Simulation summary

With r2SCAN, we obtain for Pd5AuP in P4/mmm, #123 an average DOS within approximately ±0.2 eV of the Fermi level of 0.461 states/eV per atom, a G_VRH of 48.86 GPa, a Hill-averaged Young's modulus of 134.2 GPa, an elastic tensor component C11 of 230.7 GPa, an elastic tensor component C12 of 170.3 GPa and an elastic tensor component C13 of 134.6 GPa.
With r2SCAN, we obtain for W3Si2 in P4/mbm, #127 an average DOS within approximately ±0.2 eV of the Fermi level of 0.446 states/eV per atom.
Calculations on ordered Sc4CNSe1.5S0.5 in C2/m, #12 ((001)-plane biaxial strain: -4.5%, cell clamped out of plane) with r2SCAN yield an average nearest-neighbor distance ⟨d_NN⟩ of 2.344 Å, a shortest bond length from N to its first coordination sphere of 2.250 Å and a largest N–ligand distance in the first coordination shell of 2.277 Å.
Calculations on MoW3Te8 in Imm2 (+1% biaxial strain in the (010) plane) with rev-vdW-DF2 yield an E_strain of 2.299 meV atom⁻¹ and an avg. in-plane stress (+ = tension) of 1.478 GPa.
With r2SCAN, we obtain for Ca6AlSnO2 in Fm-3m (+1.5% biaxial strain in the (001) plane) a crystallographic density D_x of 3.046 g/cc, an average nearest-neighbor distance ⟨d_NN⟩ of 2.612 Å, a shortest bond length from Sn to its first coordination sphere of 3.412 Å, a largest Sn–ligand distance in the first coordination shell of 3.464 Å and a strain perpendicular to the (001) plane of -1.575 %.
With rVV10, we obtain for C6H4BrNO3 in P2_1/c, #14 (at a pressure of 2 GPa) a cell volume per atom of 10.6 A^3/atom. As measured, C6H4BrNO3 (P21/c) at ambient pressure has a volume of 12.58 Å³/atom (293 K, diffraction).
Calculations on SnPt2SSe5 in P3m1 (-2.4% biaxial strain in the (0001) plane) with LDA (remark: doubtful) yield a calculated band gap of 0.44 eV.
With r2SCAN, we obtain for Hf3Co4Ga in P4/mmm, #123 (remark: doubtful) a cell volume per atom of 14.8 A^3/atom.
Calculations on ZrVFe3Co in R3m, #160 with PET-OMat-S (machine-learned potential) yield a bulk elastic modulus of 145 GPa.
With HSE06, we obtain for orthorhombic BaSiO3 (-3.6% biaxial strain parallel to (100)) a calculated minimum direct band gap of 6.599 eV.
Calculations on Pt2HgSn4 in R-3m with PET-OMAD-S (machine-learned potential) yield a ΔE_f of -0.39 eV per atom.
With mBJ, we obtain for Cs2LiYI6 in Fm-3m, #225 a calculated minimum direct band gap of 3.613 eV.
With LDA, we obtain for L12 NbRu3 in Pm-3m, #221 (ε_[110] = +2.4%, uniaxial) an average DOS within approximately ±0.2 eV of the Fermi level of 1.173 states/eV per atom and an average Fermi velocity of 4.542 10⁵ m/s.
With PBEsol, we obtain for VSi2C3 in Cmc2_1, #36 (constrained to the MoSi2C3 lattice) an average DOS within approximately ±0.4 eV of the Fermi level of 0.422 states/eV per atom, a spin polarisation in the vicinity of the Fermi level of 43.53 % and a highest spin moment of any atom of 0.822 μ_B.
Calculations on TaTi3Si4C8 in R3m, #160 (at a pressure of 8 GPa) with AM05 yield a calculated band gap of 0.00 eV.
Calculations on Ag4NiIn3 in P2/m, #10 (+1% biaxial strain parallel to (100)) with r2SCAN yield a largest Ag–ligand distance in the first coordination shell of 3.862 Å.
Calculations on ZrNb4 in C2/m with r2SCAN+SOC yield a cell volume per atom of 18.9 A^3/atom.
Calculations on TaTi3Bi2P2 in P3m1, #156 with PET-MAD-S 1.6 (machine-learned potential) yield a G_VRH of 68.35 GPa, a Hill-averaged Young's modulus of 171.3 GPa, an elastic tensor component C11 of 186.6 GPa, an elastic tensor component C12 of 72.29 GPa, an elastic tensor component C13 of 84.64 GPa and an elastic tensor component C33 of 184.0 GPa.
With HSE12s, we obtain for Fe4MnCoPt4Ni2 in P4mm, #99 a net magnetization of 1.92 μB per atom.
With PBEsol, we obtain for NbNi2Si3 in R3m, #160 a cell volume per atom of 13.9 A^3/atom.
With HISS, we obtain for KNbO3 in Pm-3m (+1% uniaxial strain along [001], other dimensions held) a calculated band gap of 3.49 eV.
With r2SCAN, we obtain for ordered In0.6Al0.2Ga0.2P0.4As0.6 in Pm, #6 (ε_[001] = -2.4%, uniaxial) a calculated minimum direct band gap of 0.770 eV.
With PBEsol, we obtain for La4Ga2O in I4/mmm, #139 a bulk elastic modulus of 61 GPa.
Calculations on Ti2BN in Cmcm with PBEsol yield an average DOS within approximately ±0.2 eV of the Fermi level of 0.362 states/eV per atom.